Mo3Nb5 in P4/mmm, (100) in-plane biaxial strain of +1% by SevenNet-l3i5 (machine-learned potential) → V/N 17.6 Å3/atom
ZnCd2MgSe4 in Pm, pressure: 0.5 GPa by r²SCAN → d_max from Mg to its first coordination shell 2.614 Å, relative change in volume ΔV/V0 -0.909 %
A-type yttrium(III) oxide in P-3m1, (0001) in-plane biaxial strain of +0.8% by PET-MAD-S 1.6 (machine-learned potential) → V/N 13.7 Å3/atom; vs experimental value: unstrained Y2O3 (Ia-3): volume = 14.89 Å³/atom (diffraction)
IrCsS2 in R-3m by PBEsol → lowest optical-branch frequency at the BZ center (negative for an imaginary mode) 64.94 cm⁻¹, mean electronic dielectric constant ε∞ 9.783, zero-frequency electronic refractive index (directional average) 3.128
MoMg3N4 in Pmn21 by PBEsol → enthalpy of formation -0.88 eV/atom
In2ScGaN4 in Cm by HSE06 → calculated direct gap Eg,dir 2.727 eV
CuRhMo2 in P4/mmm by r²SCAN → V/N 14.1 Å3/atom
Al2GaAs3 in I-4m2, (110) in-plane biaxial strain of -2.4% by r²SCAN (remark: without LO-TO splitting) → highest phonon wavenumber at q = 0 (without LO–TO splitting) 400 cm⁻¹
YSH in P63/mmc by HSE06 → calculated direct gap Eg,dir 2.860 eV
SnCuLuS3 in P21/m by PBEsol → lowest optical-branch frequency at the BZ center (negative for an imaginary mode) 35.71 cm⁻¹, mean electronic dielectric constant ε∞ 10.77, zero-frequency electronic refractive index (directional average) 3.282
AgRu2Ta in I-4m2 by PBEsol → enthalpy of formation 0.16 eV/atom
Al3LiAs2Se2 in P-4m2 by mBJ → CBM effective mass 0.41 m_0